Computed values

BaMg₂Ag₃ (P4/mmm); r2SCAN meta-GGA; heat of formation -0.1 eV/atom
Hf₅IrIn₄ (P4/mmm); DFT (PBEsol); heat of formation -0.4 eV/atom
NiAuAg₄ (P4/mmm); PET-OMat-S (machine-learned potential); heat of formation 0.3 eV/atom
CrAg₅ (Cmmm); r2SCAN meta-GGA (remark: doubtful: it includes the strain energy of another functional's geometry); heat of formation 0.1 eV/atom
Ti₂PdNiSi₄ (Pm); DFT-LDA (remark: doubtful: it includes the strain energy of another functional's geometry); heat of formation -0.5 eV/atom
TaNbRu₂Ni₄ (Pmm2); MACE-MPA-0 (machine-learned potential); heat of formation -0.3 eV/atom
SnCl₂ (Fm3̄m); vdW-DF-cx; heat of formation -1.4 eV/atom [experiment: SnCl2 (Pnma): formation enthalpy = -325.1 kJ/mol (298 K, tabulated standard enthalpy of formation)]
Ga₄Al₄N₅As₃ (P3m1); DFT (PBEsol); heat of formation -0.5 eV/atom